First-principles data

According to DFT (r2SCAN), Co$_{6}$Ti$_{2}$B (Fm$\bar{3}$m) (remark: doubtful) has a volume per atom of 10.8 Å³ per atom.
According to vdW-DF-C09, Mo$_{2}$VTaO$_{11}$ (R3m) has a volume per atom of 14.3 Å³ per atom.
At the PET-MAD-S 1.6 (machine-learned potential) level, CaY2Au2ZnIn3 (Imm2) shows a volume per atom of 22.8 Å³ per atom.
According to DFT (r2SCAN), fluorite-type In$_{2}$Pt has a volume per atom of 21.9 Å³ per atom. In experiments on In2Pt (Fm-3m), the volume is 21.48 Å³/atom (diffraction).